We ran HISS on Fe2P-type Pd2Si (-2% biaxial strain in the (11-20) plane) and found that its atomic volume is 13.7 Å^3/atom. In experiments on unstrained Pd2Si (P-62m), the volume is 13.94 Å³/atom (diffraction).